Computed values

Crystal  Space group  Case  Theory  Remark  Result  lab value
In2GaP2As  P3m1  +2% (10-10) biaxial strain  GGA-PBEsol  -  energy difference ΔE with respect to the unstrained lattice 7.219 meV atom⁻¹; average of the two in-plane principal stresses (tension taken as positive) 2.398 GPa  -
ZnMn3Te4  P-3m1  on the lattice of CdMn3Te4  LDA  -  calculated VBM–CBM gap 0.0 eV  -
GaAl3P2As2  Pm  +2% (001) biaxial strain  GGA-PBE  -  length of lattice vector a 5.721 Å; unit-cell parameter b 4.055 Å; cell length c 7.873 Å; ρ_calc 3.296 g cm⁻³; average distance from each atom to its closest neighbor 2.420 Å; shortest P–X distance (X in the first shell) 2.392 Å  -
CsMn2P2  I4/mmm  -  BLYP  -  net magnetic moment μ 0.7 μB per atom  -
Ba2LaLi3O7  Pmmm  -  GGA-PBEsol  -  volume per atom 14 A^3/atom  -
Ag2TaNbO6  R3  -  r²SCAN  -  volume per atom 14 A^3/atom  -
Na4Cr5O12  P-3  -  r²SCAN  -  largest atomic spin magnetic moment 2.410 μB  -
Zr2TiVSi4  Pmm2  at 3 GPa  r²SCAN  -  electronic DOS in a window of about ±0.2 eV centered on the Fermi energy 0.466 states/eV per atom  -
VCoNiSi3  R3m  +1.2% [0001] uniaxial strain  r²SCAN  -  volume per atom 13 A^3/atom  -
Sc3Ga2AlN6  P3m1  +3% biaxial strain in the (0001) plane, other dimensions held  GGA-PBE  -  effective mass of electrons 0.24 m_e  -
In4AlP5  Imm2  -  GLLB-SC  -  calculated VBM–CBM gap 1.8 eV  Al0.2In0.8P (P63mc): band gap = 1.8 eV (nanostructure, 300 K, broad cathodoluminescence peak assigned to the shell)
Fe2CoNi  P2/m  +2% [010] uniaxial strain  EAM (force field)  -  volume per atom 11 A^3/atom  -
TiMoS3  P2_1/m  -2.25% (001) biaxial strain  GFN1-xTB (tight binding)  doubtful: it relaxed to a cell whose proportions differ from the given one's by over 8%  electronic DOS in a window of about ±0.2 eV centered on the Fermi energy 2.080 states/eV per atom; energy difference ΔE with respect to the unstrained lattice 4.572 meV atom⁻¹; average of the two in-plane principal stresses (tension taken as positive) -1.964 GPa  -
Ba2InSbSe5  Cmc21  +2.25% uniaxial strain along [001]  GGA-PBEsol  -  calculated direct band gap 1.243 eV  -
PbBi2Se4  -  sheet, uniaxial strain ε_yy = +1%, y in-plane and ⊥ shortest lattice vector  WC  -  ionization potential (IP) 6.0 eV  -
Pt2Ge  P6_3/mmc  -  revPBE  doubtful: it includes the strain energy of another functional's geometry  formation energy per atom -0.2 eV atom⁻¹  -
Sn3Ge  C2/m  +1.5% [100] uniaxial strain, lateral dimensions fixed  GGA-PBEsol  -  electronic DOS in a window of about ±0.2 eV centered on the Fermi energy 0.467 states/eV per atom; energy difference ΔE with respect to the unstrained lattice 1.674 meV atom⁻¹; uniaxial stress (tension positive) 1.603 GPa  -
Se  P3_121  -  LDA  -  calculated direct band gap 0.245 eV  smallest direct gap = 1.95 eV (at an unstated temperature)
Sc2GaAlO6  P-6m2  +2.4% [11-20] uniaxial strain  MACE-MPA-0 (machine-learned potential)  -  volume per atom 11 A^3/atom  -
CuPt-ordered GaAlAs2  R3m  -  AM05  -  bulk elastic modulus 70 GPa  -
Cd3NiO4  I4mm  lattice parameters set to Cd3PbO4 values  LDA  doubtful  electronic DOS in a window of about ±0.2 eV centered on the Fermi energy 0.503 states/eV per atom  -
dhcp Al  P63/mmc  -  LDA  doubtful  electronic density of states at the Fermi level N(E_F) 0.399 states/eV per atom; average Fermi velocity 11.79 10⁵ m/s  -
PdNiGeSi  Pmc2_1  -  LDA  -  longest Si–X distance (X = first-shell neighbor) 2.422 Å  -
TaTiRu2  P4/mmm  +4.5% [110]/[001] shear strain  GGA-PBEsol  -  average Fermi velocity 3.391 10⁵ m/s; energy difference ΔE with respect to the unstrained lattice 8.889 meV atom⁻¹; shear stress 4.345 GPa  -